{"compound": "B20 RuGe", "space_group": "P213", "system": "-1% uniaxial strain along [001]", "method": "r²SCAN", "remark": "doubtful: the gap is so narrow that the bands may be crossed or inverted", "computed Eg [eV]": 0.14, "experimental value": "unstrained RuGe (B20 cubic, P213): band gap = 0.15 eV (ceramic, electrical resistivity)"}
{"compound": "WCd2MgO6", "space_group": "R3, No. 146", "system": "at 7.5 GPa", "method": "DFT-LDA", "computed Eg [eV]": 2.52}
{"compound": "Mg3N2", "space_group": "R-3c", "system": "+1% uniaxial strain along [0001]", "method": "HSE", "computed Eg [eV]": 2.30, "experimental value": "unstrained Mg3N2 (anti-bixbyite, Ia-3): band gap = 2.8 eV"}
{"compound": "SnGeO4", "space_group": "I-4m2, No. 119", "system": "-0.8% biaxial strain in the (001) plane", "method": "r²SCAN", "computed Eg [eV]": 2.04}